{"compound": "AsNiZr", "space_group": "Pnma", "method": "r2SCAN", "unscreened plasma frequency [eV]": 2.70, "root mean square (RMS) electron velocity on the Fermi surface [×10⁵ m/s]": 3.11, "ρ·λ [×10⁻¹⁶ Ω m²]": 21.8, "minimum plasma energy ħω_p [eV]": 2.33, "max. plasma freq. [eV]": 3.22, "resistivity scaling figure of merit ρλ for the best axis [×10⁻¹⁶ Ω m²]": 15.8}
{"compound": "Ce2PPt4Si2", "space_group": "Cm", "method": "r2SCAN", "unscreened plasma frequency [eV]": 2.14, "root mean square (RMS) electron velocity on the Fermi surface [×10⁵ m/s]": 2.65, "ρ·λ [×10⁻¹⁶ Ω m²]": 31.4, "minimum plasma energy ħω_p [eV]": 0.92, "max. plasma freq. [eV]": 2.70, "resistivity scaling figure of merit ρλ for the best axis [×10⁻¹⁶ Ω m²]": 19.0}
{"compound": "CPS2Sc4", "space_group": "P2/m", "method": "r2SCAN", "unscreened plasma frequency [eV]": 3.91, "root mean square (RMS) electron velocity on the Fermi surface [×10⁵ m/s]": 6.63, "ρ·λ [×10⁻¹⁶ Ω m²]": 21.7, "minimum plasma energy ħω_p [eV]": 3.63, "max. plasma freq. [eV]": 4.11, "resistivity scaling figure of merit ρλ for the best axis [×10⁻¹⁶ Ω m²]": 20.7}
{"compound": "Cu6Si2Y", "space_group": "P4/mmm", "method": "r2SCAN", "unscreened plasma frequency [eV]": 5.68, "root mean square (RMS) electron velocity on the Fermi surface [×10⁵ m/s]": 7.22, "ρ·λ [×10⁻¹⁶ Ω m²]": 11.4, "minimum plasma energy ħω_p [eV]": 5.55, "max. plasma freq. [eV]": 5.94, "resistivity scaling figure of merit ρλ for the best axis [×10⁻¹⁶ Ω m²]": 10.8}
{"compound": "anti-NiAs-type niobium nitride", "method": "r2SCAN", "unscreened plasma frequency [eV]": 3.10, "root mean square (RMS) electron velocity on the Fermi surface [×10⁵ m/s]": 4.76, "ρ·λ [×10⁻¹⁶ Ω m²]": 25.1, "minimum plasma energy ħω_p [eV]": 2.92, "max. plasma freq. [eV]": 3.42, "resistivity scaling figure of merit ρλ for the best axis [×10⁻¹⁶ Ω m²]": 20.0, "expt.": "NbN (Fm-3m): plasma energy 10.6 eV (film, ellipsometry)"}
{"compound": "Rh2ZrGe", "space_group": "Cmcm", "method": "r2SCAN", "unscreened plasma frequency [eV]": 3.74, "root mean square (RMS) electron velocity on the Fermi surface [×10⁵ m/s]": 4.12, "ρ·λ [×10⁻¹⁶ Ω m²]": 15.4, "minimum plasma energy ħω_p [eV]": 3.11, "max. plasma freq. [eV]": 4.73, "resistivity scaling figure of merit ρλ for the best axis [×10⁻¹⁶ Ω m²]": 9.85}
{"compound": "La3Ir2Pt2Si4", "space_group": "Immm", "method": "r2SCAN", "unscreened plasma frequency [eV]": 2.85, "root mean square (RMS) electron velocity on the Fermi surface [×10⁵ m/s]": 3.18, "ρ·λ [×10⁻¹⁶ Ω m²]": 21.4, "minimum plasma energy ħω_p [eV]": 2.36, "max. plasma freq. [eV]": 3.53, "resistivity scaling figure of merit ρλ for the best axis [×10⁻¹⁶ Ω m²]": 14.3}
{"compound": "ZrMnAs", "space_group": "Pnma", "method": "r2SCAN", "unscreened plasma frequency [eV]": 2.19, "root mean square (RMS) electron velocity on the Fermi surface [×10⁵ m/s]": 2.20, "ρ·λ [×10⁻¹⁶ Ω m²]": 24.9, "minimum plasma energy ħω_p [eV]": 2.10, "max. plasma freq. [eV]": 2.26, "resistivity scaling figure of merit ρλ for the best axis [×10⁻¹⁶ Ω m²]": 23.9}
{"compound": "B5Os3Sr2", "space_group": "C2", "method": "r2SCAN", "unscreened plasma frequency [eV]": 2.67, "root mean square (RMS) electron velocity on the Fermi surface [×10⁵ m/s]": 3.37, "ρ·λ [×10⁻¹⁶ Ω m²]": 25.3, "minimum plasma energy ħω_p [eV]": 2.02, "max. plasma freq. [eV]": 3.04, "resistivity scaling figure of merit ρλ for the best axis [×10⁻¹⁶ Ω m²]": 19.5}
{"compound": "La2MgNi2", "space_group": "Cmmm", "method": "r2SCAN", "unscreened plasma frequency [eV]": 3.67, "root mean square (RMS) electron velocity on the Fermi surface [×10⁵ m/s]": 4.03, "ρ·λ [×10⁻¹⁶ Ω m²]": 15.3, "minimum plasma energy ħω_p [eV]": 3.00, "max. plasma freq. [eV]": 4.28, "resistivity scaling figure of merit ρλ for the best axis [×10⁻¹⁶ Ω m²]": 11.7}
{"compound": "Au2Cu5Pd", "space_group": "I4/mmm", "method": "r2SCAN", "unscreened plasma frequency [eV]": 6.85, "root mean square (RMS) electron velocity on the Fermi surface [×10⁵ m/s]": 9.64, "ρ·λ [×10⁻¹⁶ Ω m²]": 10.7, "minimum plasma energy ħω_p [eV]": 6.54, "max. plasma freq. [eV]": 7.43, "resistivity scaling figure of merit ρλ for the best axis [×10⁻¹⁶ Ω m²]": 9.34}
{"compound": "Ti4BN2", "space_group": "Cmcm", "method": "r2SCAN", "unscreened plasma frequency [eV]": 2.85, "root mean square (RMS) electron velocity on the Fermi surface [×10⁵ m/s]": 3.12, "ρ·λ [×10⁻¹⁶ Ω m²]": 20.5, "minimum plasma energy ħω_p [eV]": 2.52, "max. plasma freq. [eV]": 3.29, "resistivity scaling figure of merit ρλ for the best axis [×10⁻¹⁶ Ω m²]": 14.8}
{"compound": "Rh8SnY3", "space_group": "R3m", "method": "r2SCAN", "unscreened plasma frequency [eV]": 3.26, "root mean square (RMS) electron velocity on the Fermi surface [×10⁵ m/s]": 3.10, "ρ·λ [×10⁻¹⁶ Ω m²]": 16.3, "minimum plasma energy ħω_p [eV]": 2.96, "max. plasma freq. [eV]": 3.40, "resistivity scaling figure of merit ρλ for the best axis [×10⁻¹⁶ Ω m²]": 15.0}
{"compound": "Rh6TiZr", "space_group": "P63/mmc", "method": "r2SCAN", "unscreened plasma frequency [eV]": 4.57, "root mean square (RMS) electron velocity on the Fermi surface [×10⁵ m/s]": 3.43, "ρ·λ [×10⁻¹⁶ Ω m²]": 8.82, "minimum plasma energy ħω_p [eV]": 4.42, "max. plasma freq. [eV]": 4.86, "resistivity scaling figure of merit ρλ for the best axis [×10⁻¹⁶ Ω m²]": 7.21}
{"compound": "Yb2InGe2", "space_group": "P4/mbm", "method": "r2SCAN", "unscreened plasma frequency [eV]": 2.82, "root mean square (RMS) electron velocity on the Fermi surface [×10⁵ m/s]": 2.79, "ρ·λ [×10⁻¹⁶ Ω m²]": 18.7, "minimum plasma energy ħω_p [eV]": 2.52, "max. plasma freq. [eV]": 2.96, "resistivity scaling figure of merit ρλ for the best axis [×10⁻¹⁶ Ω m²]": 18.1}
{"compound": "Co2Ir", "space_group": "C2/m", "method": "r2SCAN", "unscreened plasma frequency [eV]": 4.53, "root mean square (RMS) electron velocity on the Fermi surface [×10⁵ m/s]": 3.85, "ρ·λ [×10⁻¹⁶ Ω m²]": 10.8, "minimum plasma energy ħω_p [eV]": 3.64, "max. plasma freq. [eV]": 5.61, "resistivity scaling figure of merit ρλ for the best axis [×10⁻¹⁶ Ω m²]": 6.97}
{"compound": "Mn3Nb5", "space_group": "P4/mmm", "method": "r2SCAN", "unscreened plasma frequency [eV]": 4.77, "root mean square (RMS) electron velocity on the Fermi surface [×10⁵ m/s]": 5.49, "ρ·λ [×10⁻¹⁶ Ω m²]": 12.7, "minimum plasma energy ħω_p [eV]": 3.60, "max. plasma freq. [eV]": 5.26, "resistivity scaling figure of merit ρλ for the best axis [×10⁻¹⁶ Ω m²]": 10.7}
{"compound": "Ga2MgPt9", "space_group": "P4/mmm", "method": "r2SCAN", "unscreened plasma frequency [eV]": 4.54, "root mean square (RMS) electron velocity on the Fermi surface [×10⁵ m/s]": 4.08, "ρ·λ [×10⁻¹⁶ Ω m²]": 10.6, "minimum plasma energy ħω_p [eV]": 4.08, "max. plasma freq. [eV]": 4.75, "resistivity scaling figure of merit ρλ for the best axis [×10⁻¹⁶ Ω m²]": 9.67}
{"compound": "GeInY", "space_group": "Cmcm", "method": "r2SCAN", "unscreened plasma frequency [eV]": 3.76, "root mean square (RMS) electron velocity on the Fermi surface [×10⁵ m/s]": 6.42, "ρ·λ [×10⁻¹⁶ Ω m²]": 24.0, "minimum plasma energy ħω_p [eV]": 3.17, "max. plasma freq. [eV]": 4.29, "resistivity scaling figure of merit ρλ for the best axis [×10⁻¹⁶ Ω m²]": 17.2}
{"compound": "CaMgPtSn", "space_group": "Cmc21", "method": "r2SCAN", "unscreened plasma frequency [eV]": 3.85, "root mean square (RMS) electron velocity on the Fermi surface [×10⁵ m/s]": 5.96, "ρ·λ [×10⁻¹⁶ Ω m²]": 21.3, "minimum plasma energy ħω_p [eV]": 3.37, "max. plasma freq. [eV]": 4.17, "resistivity scaling figure of merit ρλ for the best axis [×10⁻¹⁶ Ω m²]": 18.4}
{"compound": "InGa5", "space_group": "P4/mmm", "method": "r2SCAN", "unscreened plasma frequency [eV]": 10.88, "root mean square (RMS) electron velocity on the Fermi surface [×10⁵ m/s]": 15.2, "ρ·λ [×10⁻¹⁶ Ω m²]": 6.68, "minimum plasma energy ħω_p [eV]": 9.98, "max. plasma freq. [eV]": 11.30, "resistivity scaling figure of merit ρλ for the best axis [×10⁻¹⁶ Ω m²]": 6.20}
{"compound": "Ag2Al3Ga3", "space_group": "C2/m", "method": "r2SCAN", "unscreened plasma frequency [eV]": 7.70, "root mean square (RMS) electron velocity on the Fermi surface [×10⁵ m/s]": 11.2, "ρ·λ [×10⁻¹⁶ Ω m²]": 9.73, "minimum plasma energy ħω_p [eV]": 6.09, "max. plasma freq. [eV]": 8.84, "resistivity scaling figure of merit ρλ for the best axis [×10⁻¹⁶ Ω m²]": 7.76}
{"compound": "Al4GaZn4", "space_group": "I4/mmm", "method": "r2SCAN", "unscreened plasma frequency [eV]": 10.64, "root mean square (RMS) electron velocity on the Fermi surface [×10⁵ m/s]": 14.1, "ρ·λ [×10⁻¹⁶ Ω m²]": 6.61, "minimum plasma energy ħω_p [eV]": 10.41, "max. plasma freq. [eV]": 11.10, "resistivity scaling figure of merit ρλ for the best axis [×10⁻¹⁶ Ω m²]": 5.96}
{"compound": "Ag5As", "space_group": "Cmmm", "method": "r2SCAN", "unscreened plasma frequency [eV]": 5.56, "root mean square (RMS) electron velocity on the Fermi surface [×10⁵ m/s]": 8.88, "ρ·λ [×10⁻¹⁶ Ω m²]": 14.7, "minimum plasma energy ħω_p [eV]": 5.14, "max. plasma freq. [eV]": 5.89, "resistivity scaling figure of merit ρλ for the best axis [×10⁻¹⁶ Ω m²]": 13.1}
{"compound": "PdTi2Zn3", "space_group": "Cmmm", "method": "r2SCAN", "unscreened plasma frequency [eV]": 3.25, "root mean square (RMS) electron velocity on the Fermi surface [×10⁵ m/s]": 3.83, "ρ·λ [×10⁻¹⁶ Ω m²]": 18.7, "minimum plasma energy ħω_p [eV]": 2.52, "max. plasma freq. [eV]": 4.17, "resistivity scaling figure of merit ρλ for the best axis [×10⁻¹⁶ Ω m²]": 11.7}
{"compound": "AlFe2Hf2", "space_group": "Immm", "method": "r2SCAN", "unscreened plasma frequency [eV]": 2.09, "root mean square (RMS) electron velocity on the Fermi surface [×10⁵ m/s]": 2.34, "ρ·λ [×10⁻¹⁶ Ω m²]": 28.8, "minimum plasma energy ħω_p [eV]": 1.76, "max. plasma freq. [eV]": 2.32, "resistivity scaling figure of merit ρλ for the best axis [×10⁻¹⁶ Ω m²]": 24.5}
{"compound": "HfFe4Ir", "space_group": "F-43m", "method": "r2SCAN", "unscreened plasma frequency [eV]": 3.42, "root mean square (RMS) electron velocity on the Fermi surface [×10⁵ m/s]": 3.00, "ρ·λ [×10⁻¹⁶ Ω m²]": 14.0, "degree of spin polarization of the current [%]": 21}
{"compound": "Ca5Ga2Sn5", "space_group": "C2/m", "method": "r2SCAN", "unscreened plasma frequency [eV]": 3.02, "root mean square (RMS) electron velocity on the Fermi surface [×10⁵ m/s]": 4.68, "ρ·λ [×10⁻¹⁶ Ω m²]": 27.6, "minimum plasma energy ħω_p [eV]": 2.40, "max. plasma freq. [eV]": 3.39, "resistivity scaling figure of merit ρλ for the best axis [×10⁻¹⁶ Ω m²]": 22.3}
{"compound": "Mg5Zn2Ga5", "space_group": "C2/m", "method": "r2SCAN", "unscreened plasma frequency [eV]": 6.52, "root mean square (RMS) electron velocity on the Fermi surface [×10⁵ m/s]": 9.42, "ρ·λ [×10⁻¹⁶ Ω m²]": 11.7, "minimum plasma energy ħω_p [eV]": 6.31, "max. plasma freq. [eV]": 6.83, "resistivity scaling figure of merit ρλ for the best axis [×10⁻¹⁶ Ω m²]": 10.8}
{"compound": "Ga2LaMgRh2", "space_group": "P-3m1", "method": "r2SCAN", "unscreened plasma frequency [eV]": 3.82, "root mean square (RMS) electron velocity on the Fermi surface [×10⁵ m/s]": 5.33, "ρ·λ [×10⁻¹⁶ Ω m²]": 19.3, "minimum plasma energy ħω_p [eV]": 2.50, "max. plasma freq. [eV]": 4.33, "resistivity scaling figure of merit ρλ for the best axis [×10⁻¹⁶ Ω m²]": 15.8}
{"compound": "LaMgZn", "space_group": "Pmma", "method": "r2SCAN", "unscreened plasma frequency [eV]": 4.07, "root mean square (RMS) electron velocity on the Fermi surface [×10⁵ m/s]": 4.73, "ρ·λ [×10⁻¹⁶ Ω m²]": 14.6, "minimum plasma energy ħω_p [eV]": 3.17, "max. plasma freq. [eV]": 5.39, "resistivity scaling figure of merit ρλ for the best axis [×10⁻¹⁶ Ω m²]": 8.59}
{"compound": "WPtCu", "space_group": "P4/nmm", "method": "r2SCAN", "unscreened plasma frequency [eV]": 5.25, "root mean square (RMS) electron velocity on the Fermi surface [×10⁵ m/s]": 6.05, "ρ·λ [×10⁻¹⁶ Ω m²]": 12.3, "minimum plasma energy ħω_p [eV]": 3.64, "max. plasma freq. [eV]": 5.89, "resistivity scaling figure of merit ρλ for the best axis [×10⁻¹⁶ Ω m²]": 9.71}